MoCoPt₆ (#123) / r2SCAN-L (remark: not the ground state) / magnetic moment per atom: 0.00 μB/atom
NbTa₂W₈ (#12) / hybrid DFT (HSE06) / heat of formation: -0.08 eV/atom
MnP-type PdSi (#62), +0.75% uniaxial strain along [010] / DFT (r2SCAN) / calculated band gap E_g: 0.00 eV [experiment: unstrained PdSi (B31, Pnma): band gap 0 eV (a metal, no gap)]
Cs₂Sr₂AsSb (#99) / DFT (r2SCAN) / elastic constant C13: 11.90 GPa / elastic constant C33: 28.44 GPa / elastic constant C44: 4.15 GPa / Poisson's ratio (Hill): 0.302 / longitudinal sound speed in the polycrystalline material: 2.663 km s⁻¹ / polycrystalline shear wave velocity: 1.418 km s⁻¹
LuTiNO₂ (#74) / MACE-MPA-0 (machine-learned potential) / lowest ω_opt(Γ) (< 0 if imaginary): -251.8 1/cm
CsKTeF₆ (#149) / hybrid DFT (HSE06) / calculated smallest direct gap: 5.410 eV / median of the optical transition energies: 11.96 eV
PdNiCuSn (#47), +2.4% shear strain between [001] and [010] / DFT (r2SCAN) / density of states within about 0.2 eV of the Fermi energy: 0.412 states/eV per atom / average band velocity magnitude at E_F: 6.224 10⁵ m/s / E(ε) − E(0): 1.403 meV/atom / σ_shear: 1.396 GPa
SnCd₂HgS₄ (#121) / hybrid DFT (HSE06) / crystallographic density D_x: 5.053 g/cm^3 / average nearest-neighbor distance: 2.595 angstrom / a-axis length: 6.041 angstrom / unit cell dimension c: 12.11 angstrom / mean bond length between the Sn site and its 4 nearest neighbours: 2.777 angstrom
Cu₂CrSe₄ (#121), +2% uniaxial strain along [001] / rev-vdW-DF2 / V/N: 22.1 Å3/atom
Sr2In3GaO8 (R-3m) / hybrid DFT (HSE06) / calculated smallest direct gap: 3.283 eV
V₄Se₇S (#156), spins alternating (0001) planes / DFT (LDA) (remark: doubtful: it includes the strain energy of another functional's geometry) / total energy referenced to the ferromagnetically initialised calculation: 2.62 meV per V atom
Ca₂Ag₃Ga (#166) / DFT (r2SCAN) / crystallographic density D_x: 6.122 g/cm^3 / average nearest-neighbor distance: 2.961 angstrom / a-axis length: 5.712 angstrom / unit cell dimension c: 13.64 angstrom / mean bond length between the Ag site and its 12 nearest neighbours: 3.077 angstrom
BaMgZn₂ (#160), -2% uniaxial strain along [0001] / hybrid DFT (HSE06) / density of states within about 0.2 eV of the Fermi energy: 0.529 states/eV per atom / average band velocity magnitude at E_F: 4.943 10⁵ m/s / uniaxial normal stress (compression negative): -0.855 GPa
LaFe₄Al₈ (#139), at 5 GPa / DFT (PBEsol) / polycrystalline shear wave velocity: 4.303 km s⁻¹ / θ_D from elastic constants: 586.3 K
Be₂SnPbBi₄ (#82) / optPBE-vdW / V/N: 32.6 Å3/atom
Ag4CuCl5 (R3m), +2.4% biaxial strain in the (0001) plane / hybrid DFT (HSE06) / calculated band gap E_g: 2.11 eV
MgHg₂Be₂Te₅ (#160) / M06-HF / calculated smallest direct gap: 6.295 eV
TiHfMn₄ (#164) / HSE03 / calculated band gap E_g: 0.00 eV
Pd3Co (P63/mmc), +1.5% biaxial strain in the (0001) plane, other dimensions held / mBEEF / magnetic moment per atom: 0.79 μB/atom [experiment: unstrained Pd3Co (alloy, Fm-3m): saturation moment per atom 0.85 μB (magnetic induction)]
TaRh (#129) / vdW-DF3-opt1 / bulk modulus K: 232 GPa
EuRh2 (Fd-3m), -3.6% biaxial strain in the (001) plane, other dimensions held / MACE-MPA-0 (machine-learned potential) / E(ε) − E(0): 46.27 meV/atom / mean in-plane stress (negative in compression): -12.06 GPa
C₁₅H₁₅N₃O₂ (#2), at 4 GPa / PBEsol+D3(BJ) / directional harmonic mean hole mass ⟨1/m_h*⟩⁻¹: 2.258 mₑ
MgCeNi₂P₂ (#164) / SevenNet-l3i5 (machine-learned potential) / heat of formation: -0.91 eV/atom
CaIrAu (Imma) / optPBE-vdW / reflectivity at 589 nm: 59.81 % / n at 589 nm: 2.636 / extinction coefficient at 589 nm: 3.608 / n at 193 nm: 1.638 / extinction coefficient at 193 nm: 1.470